First-principles data

HSE03 run on NbTiSi in I4/mmm finished: density of electronic states g(E) within roughly 0.4 eV on either side of the Fermi level = 0.510 states/eV per atom
GFN1-xTB (tight binding) run on W3MoS3Se5 in P3m1, -2% biaxial strain in the (0001) plane (remark: doubtful: it relaxed to a cell whose proportions differ from the given one's by over 8%) finished: calculated min. direct gap = 1.249 eV
PBEsol run on Ni3As2O8 in P-1 finished: GH = 40.66 GPa, polycrystalline Young's modulus (Hill) = 107.1 GPa, largest local magnetic moment (spin contribution) = 1.533 μB, ν_VRH = 0.317, polycrystalline longitudinal elastic wave velocity vl = 5.499 km s⁻¹, shear sound speed (polycrystalline) = 2.849 km s⁻¹
SG4 run on BaRhIrAl2 in I-4m2 finished: density of electronic states g(E) within roughly 0.2 eV on either side of the Fermi level = 0.272 states/eV per atom, GH = 42.95 GPa, polycrystalline Young's modulus (Hill) = 108.8 GPa, elastic constant C11 = 162.5 GPa, elastic constant C12 = 64.59 GPa, elastic constant C13 = 46.14 GPa
r2SCAN0 run on AgInZrSe3 in P21/m finished: cell volume per atom = 25.7 Å3/atom
PET-OMAD-S (machine-learned potential) run on GaB2As2Sb in I-4m2 finished: cell volume per atom = 17.8 Å3/atom
HSEsol run on Ti2Pd3 in C2/m finished: cell volume per atom = 14.8 Å3/atom; vs lab value: Ti2Pd3 (Cmcm): volume 15.33 Å³/atom (diffraction)
HSE06 run on Pd5Ge in C2/m finished: cell volume per atom = 14.9 Å3/atom
PBEsol run on tetragonal calcium tungsten oxide finished: elastic constant C33 = 128.6 GPa, elastic constant C44 = 27.99 GPa, ν_VRH = 0.342, polycrystalline longitudinal elastic wave velocity vl = 4.396 km s⁻¹, shear sound speed (polycrystalline) = 2.152 km s⁻¹, Debye temperature (elastic) = 307.3 K; vs lab value: C33 128 GPa (single crystal, 293 K), C44 35.6 GPa (4.2 K, ultrasound velocities), Poisson's ratio 0.299 (tetragonal, 293 K, Hill average of single-crystal elastic constants), longitudinal speed of sound 4.697 km/s (tetragonal, 293 K, Hill average of single-crystal elastic constants), transverse speed of sound 2.466 km/s (tetragonal, 293 K, Hill average of measured adiabatic single-crystal elastic constants), Debye temperature 246.5 K (from elastic constants extrapolated to 0 K, counting 2 ions (Ca, WO4) per formula unit)
PET-OMat-S (machine-learned potential) run on Pb2CdSSe2 in P-3m1 finished: cell volume per atom = 26.8 Å3/atom
PET-OMat-S (machine-learned potential) run on Ti2PtAl3 in P3m1 finished: lowest optical-branch frequency at the BZ center (negative for an imaginary mode) = 38.32 1/cm
PBEsol run on PdF2-type magnesium difluoride (remark: without LO-TO splitting) finished: top zone-centre optical mode = 459 1/cm; vs lab value: MgF2 (P42/mnm): highest zone-centre phonon 515 cm⁻¹ (polarized Raman scattering at room temperature)
PBEsol run on HfRuNiZn in Pmmm finished: density of electronic states g(E) within roughly 0.2 eV on either side of the Fermi level = 0.199 states/eV per atom, average band velocity magnitude at EF = 4.458 10⁵ m/s, GH = 79.25 GPa, polycrystalline Young's modulus (Hill) = 208.7 GPa, direction-averaged Drude plasma frequency = 3.007 eV, direction-averaged ρλ = 29.62 10⁻¹⁶ Ω m²
PBEsol run on Ca3GaAsO3 in P63/mmc finished: ΔHf = -1.94 eV atom⁻¹
HISS run on ZrSc2Pt3Pd3In3 in Imm2 finished: density of electronic states g(E) within roughly 0.4 eV on either side of the Fermi level = 0.378 states/eV per atom
HSEsol run on Cd3S2Se in Cmc21 finished: calculated min. direct gap = 1.836 eV
r²SCAN run on BaMgAsF in P4/nmm (remark: without LO-TO splitting) finished: top zone-centre optical mode = 321 1/cm
r2SCAN+D3(BJ) run on GaAl2PAs2 in I-4m2 finished: ΔHf = -0.59 eV atom⁻¹
HSE06 run on TiCu5Sb in P4/mmm finished: cell volume per atom = 15.3 Å3/atom
PBEsol run on TiGeO4 in Cmmm, -1.5% uniaxial strain along [001] (remark: without LO-TO splitting) finished: top zone-centre optical mode = 813 1/cm
PBEsol run on TaAs in I41md, at 8 GPa finished: change in cell volume = -3.836 %
r²SCAN run on AgSiP in R3m finished: cell volume per atom = 20.6 Å3/atom
r²SCAN run on Ba3SrMg2As4 in Cm finished: cell volume per atom = 31.7 Å3/atom
HSE06 run on Cd3HgSb4AsP3 in Cm finished: density of electronic states g(E) within roughly 0.4 eV on either side of the Fermi level = 0.337 states/eV per atom, formation energy referenced to the R3m phases of Cd3HgSb4As4 and Cd3HgSb4P4 = 2.752 meV atom⁻¹
LDA run on PbF4 in I4/mmm, +1.5% biaxial strain in the (001) plane, other dimensions held finished: calculated energy gap = 1.84 eV
HSE06 run on NaAgF2 in P21/m finished: calculated energy gap = 2.62 eV
GAM run on Li2MgGeSe4 in I-4 finished: directional harmonic mean hole mass ⟨1/mh*⟩⁻¹ = 0.585 m_e
HSE06 run on B6NP5 in Pmm2 finished: calculated energy gap = 1.74 eV
LDA run on hydrogen in P63/mmc, at 1 GPa finished: calculated energy gap = 5.51 eV; vs lab value: H2 (solid, P63/mmc) at ambient pressure: optical gap 11.1 eV (solid hydrogen, absorption edge, approximate)
WC run on Cs3Li3P2 in R-3m, on the lattice of Cs3Li3As2 (remark: without LO-TO splitting) finished: top zone-centre optical mode = 489 1/cm
HSE06 run on AgMnO2 in C2/m (remark: not the ground state) finished: net magnetization = 1.00 μ_B/atom
r²SCAN run on SrCa2Ga4 in Immm (remark: doubtful: two programs disagree under PBEsol) finished: longest Ga–neighbour distance in the first coordination sphere = 2.523 Å